Formula  Symmetry  System  Functional  Atomic volume [Å3/atom]  measured
Ta<sub>3</sub>Au  Cmmm, orthorhombic  -  PBEsol  17  Ta3Au (Pm-3n): volume = 17.78 Å³/atom (diffraction)
AlBN<sub>2</sub>  Pm, monoclinic  -  r2SCAN+rVV10  9  -
RbAlSi  P-6m2, hexagonal  -  r2SCAN  30  -
In<sub>4</sub>Si<sub>3</sub>GeO<sub>14</sub>  Pm, monoclinic  -  PBEsol  12  -
ordered FeSn<sub>0.5</sub>Ge<sub>0.5</sub>  P4/mmm, tetragonal  -  HSE06  13  -
ZrIr<sub>2</sub>Li  P4/mmm, tetragonal  -  PBEsol  15  -
Au3Ag4  Immm  +3.6% uniaxial strain along [010]  HSE06  18  -
Pt<sub>2</sub>Au  P-3m1, trigonal  -  AM05  16  -